At the HSE06 level, MoP in P-6m2 (under +2.4% shear between [11-20] and [0001]) shows a DOS within ~0.2 eV of E_F of 0.289 states/eV per atom, a ⟨v_F⟩ of 7.849 10⁵ m/s, an energy relative to the unstrained structure of 4.880 meV atom⁻¹ and a tangential stress of 4.621 GPa.
According to r2SCAN, Cs2PoBr6 in Fm-3m has a lattice constant a of 11.16 Å, a ρ_calc of 4.563 g/cm^3 and an average distance from each atom to its closest neighbor of 3.035 Å. When it is measured, a = 10.99 Å (diffraction) and the density is 4.75 g/cm³ (face-centered cubic).
According to r2SCAN, Rb₄IrS₄ in C2/m (remark: not the ground state) has a V/N of 32.2 Å^3/atom.
At the HSE06 level, LiBGeS4 in I-4 shows an electron effective mass m* of 1.26 m_0.
At the r²SCAN+D3(BJ) level, ZrSnPtS6 in P3m1 shows a calculated bandgap of 0.85 eV.
According to r²SCAN+D3(BJ), O in C2/m (under 6 GPa pressure) (remark: doubtful) has an average distance from each atom to its closest neighbor of 1.219 Å, a minimum first-shell distance around O of 1.218 Å and a maximum first-shell bond length around oxygen of 1.220 Å.
At the PBEsol level, TiCoGe in P6₃/mmc shows a V/N of 13.0 Å^3/atom.
According to r²SCAN+rVV10, Li₂ThBi₂ in P-3m1 (under 1 GPa pressure) has a hole conductivity effective mass (directional harmonic mean) of 0.278 m_0.